Simulation summary

BeZn3SeTe3 (#8) / DD-PBE0 / calculated VBM–CBM gap: 1.94 eV
YKSe2 (P-3m1) / DFT (PBEsol) (remark: without LO-TO splitting) / highest phonon wavenumber at q = 0 (without LO–TO splitting): 219 cm^-1
Ga5AlN6 (C222) / DFT (PBEsol) / hole effective mass (harmonic mean over directions): 0.417 m_0 / shear modulus (VRH average): 107.4 GPa / Young's modulus E in the Hill approximation: 271.2 GPa / ν_H: 0.263 / estimated Vickers hardness (empirical correlation): 16.22 GPa
HgSe (#154), uniaxial [1-100] strain of -1.5% / DFT (r2SCAN) / softest optical mode frequency at q = 0 (negative if unstable): 29.62 cm^-1
BeS (#136), uniaxial [001] strain of +1% / TASK / calculated VBM–CBM gap: 4.57 eV; vs expt.: unstrained BeS (F-43m): band gap = 5.5 eV
NaScTiPbO6 (R3) / MACE-MPA-0 (machine-learned potential) / atomic volume: 12.6 A^3/atom
NbPt6Ga (#123) / DFT (PBEsol) / bulk modulus: 258 GPa
BaLaRh2Ge2 (#99) / r²SCAN+SOC / density of states within about 0.2 eV of the Fermi energy: 0.593 states/eV per atom
SrBr2 (#136) / DFT (r2SCAN) (remark: without LO-TO splitting) / highest phonon wavenumber at q = 0 (without LO–TO splitting): 146 cm^-1
MgHgO2 (#166), at 4 GPa / DD-r²SCANH / calculated VBM–CBM gap: 3.66 eV
Ti2NiAu (P4mm) / SCAN+rVV10 (remark: doubtful: it includes the strain energy of another functional's geometry) / formation energy from the elements: -0.47 eV atom⁻¹
AsP3O4F4 (P1) / r²SCAN+D4 / atomic volume: 15.9 A^3/atom
B2Si3GeP2 (#5) / hybrid DFT (HSE06) / formation energy from the elements: -0.15 eV atom⁻¹
Na3Ba3P2Sb (#189) / DFT (PBEsol) / elastic Debye temperature θ_D: 252.7 K
NbAl4 (#166) / optB88-vdW (remark: without LO-TO splitting) / highest phonon wavenumber at q = 0 (without LO–TO splitting): 341 cm^-1
BS (#225) / DFT-LDA / calculated VBM–CBM gap: 0.00 eV; vs expt.: BS (rhombohedral layered r-BS, R-3m): band gap = 3.1 eV (powder, 300 K, UV-visible absorption spectroscopy)